Calculated properties

| compound | space group | system | functional | remark | result | experiment |
|---|---|---|---|---|---|---|
| rhombohedral double perovskite Ba2BiTaO6 | - | Y incorporated on the Ta sublattice (Y_Ta), substitution level 1/4 | r2SCAN meta-GGA | doubtful | net spin magnetization integrated over the cell 2 μB | - |
| V4Mo3 | R-3m | neutral Mo vacancy defect (Va_Mo) (next to 8 V), 28-atom host supercell, V-rich regime | PET-MAD-S 1.6 (machine-learned potential) | - | formation enthalpy 2.93 eV | - |
| Nb4Au | C2/m | (100) face, d_slab = 6.7 Å | DFT (PBEsol) | - | theoretical bandgap 0.00 eV | - |
| HfPtS3Se | - | P incorporated on the Se sublattice (P_Se) in a sheet, 25% P doping | DFT (PBEsol) | - | net spin magnetization integrated over the cell 1 μB; maximum local spin moment 0.351 μB | - |
| tetraberyllium boride | P4/nmm | - | DFT (PBEsol) | - | atomic volume 7.8 Å^3/atom | volume 8.00 Å³/atom (diffraction) |
| SrMg2In6 | Immm | (100) surface, 6.7 Å film | r²SCAN+SOC | doubtful: the cells may differ in a second way, such as a distortion that only some of them made, so their differences needn't come from the stated change | DOS near E_F (about ±0.2 eV) 0.529 states/eV per atom | - |
| Ti2TaSi6 | C222 | Hf incorporated on the Ta sublattice (Hf_Ta), substitution level 1/4 | N12 | - | ΔE_sub 0.26 eV | - |
| MnBiO4 | Cmmm | (010) face, d_slab = 6.7 Å | r2SCAN meta-GGA | - | work function Φ 6.47 eV | - |
| LaYSn2 | Pm | - | HSE06 hybrid DFT | - | K_0 65 GPa | - |
| V6CoRh | Pm-3 | - | LDA (VWN) | - | DOS near E_F (about ±0.4 eV) 1.049 states/eV per atom | - |
| Pd6Cu5Ge | Immm | - | DFT-LDA | - | DOS near E_F (about ±0.4 eV) 0.290 states/eV per atom | - |
| KSnF3 | R-3 | (10-11) surface, 10.7 Å film | DFT-LDA | - | ionization potential 5.31 eV | - |
| Sr2PdIn2Sn4 | I4/mmm | (101) face, d_slab = 17.0 Å | DFT (PBEsol) | - | γ_surf 0.60 J m⁻² | - |
| SrCrNiP2 | I-4m2 | - | PBEsol+DMFT | - | largest persistent d-electron local moment in the paramagnet 0.688 μB; highest instantaneous on-site magnetic moment of the d electrons 2.082 μB; QP mass enhancement 1.512 | - |
| Y3GeTe2 | C2/m | (010) face, d_slab = 19.0 Å | r2SCAN meta-GGA | - | γ_surf 1.39 J m⁻² | - |
| RaBiO2I | Cmcm | Te incorporated on the I sublattice (Te_I), substitution level 1/8 | AM05 | doubtful: differences from other cells or methods may come from unequal k-meshes, smearings or other settings | maximum local spin moment 0.382 μB | - |
| Sc3BiSe4TeS | Cm | - | LAK | doubtful: it includes the strain energy of another functional's geometry | formation enthalpy -1.34 eV/atom | - |
| SrAu2ZnSn | I-4m2 | Co substituting for Zn, 1 in 5 | r²SCAN+rVV10 | doubtful: it includes the strain energy of another functional's geometry | ΔE_sub 1.26 eV | - |
| PdGa4Al | I4/mcm | - | r²SCAN+rVV10 | doubtful | DOS near E_F (about ±0.4 eV) 0.235 states/eV per atom | - |
| pyrite-type GeN2 | - | (001) face, d_slab = 9.4 Å | r2SCAN meta-GGA | - | ionization potential 5.18 eV | - |
| MgBiO3 | R-3 | (11-20) face, d_slab = 5.6 Å | MS0 | - | theoretical direct band gap 2.012 eV | - |
| RuGeSi | P4/nmm | - | BLYP | - | single-crystal elastic constant C33 248.5 GPa; single-crystal elastic constant C44 50.68 GPa; Poisson's ratio (Hill) 0.265; polycrystalline longitudinal elastic wave velocity v_l 5.391 km s⁻¹; polycrystalline transverse sound velocity 3.046 km s⁻¹; Θ_D (elastic) 394.3 K | - |
| ordered HfS1.75Se0.25 | Cm | freestanding sheet, layer count 2 | r²SCAN+rVV10 | - | ionization potential 6.48 eV | - |
| Ga5AlP4As2 | Pm | Sb incorporated on the P sublattice (Sb_P) (site 1 of 4), substitution level 1/8 | DD-r²SCANH | - | theoretical largest gap near E_F 1.849 eV; theoretical ε(lowest unoccupied) − ε(highest occupied) 1.849 eV | - |
| Ru2NiB2 | P4/mbm | neutral H in an interstitial position (H_i), 40-atom supercell, referenced to the pure elements | DFT (PBEsol) | - | formation enthalpy 0.37 eV | - |
| Sc4FeGa3 | P4/mmm | (110) face, d_slab = 9.1 Å | r2SCAN meta-GGA | - | DOS near E_F (about ±0.2 eV) 0.600 states/eV per atom; spin polarization near the Fermi level 4.68 %; maximum local spin moment 2.865 μB | - |
| TlSe-type KInS2 | I4/mcm | - | HSE06 hybrid DFT | - | theoretical direct band gap 3.280 eV; directionally averaged hole effective mass (harmonic mean) 1.003 m_0 | - |
| PbCdSnS3 | P3m1 | neutral Cd on the Sn site (Cd_Sn), 24 atoms per supercell | HISS+SOC | - | theoretical largest gap near E_F 0.839 eV; theoretical ε(lowest unoccupied) − ε(highest occupied) 0.839 eV | - |
| tricalcium aluminate | I4/mmm | (101) face, d_slab = 7.2 Å | WC | - | E_vac − E_CBM 2.00 eV | - |
| SrCu7O12 | Im-3 | N incorporated on the O sublattice (N_O), substitution level 1/24 | DFT-LDA | doubtful: it includes the strain energy of another functional's geometry | ΔE_sub 3.15 eV | - |
| In4Ga4As7Sb | Pm | Mg substituting for In (site 4 of 4), 1 in 8 | PET-OMat-S (machine-learned potential) | - | ΔE_sub -0.24 eV | - |
| LaY2Pd9 | P4/mmm | Ni substituting for Pd (site 2 of 4), 1 in 18 | DFT (PBEsol) | doubtful | net spin magnetization integrated over the cell 0.279 μB; maximum local spin moment 0.174 μB | - |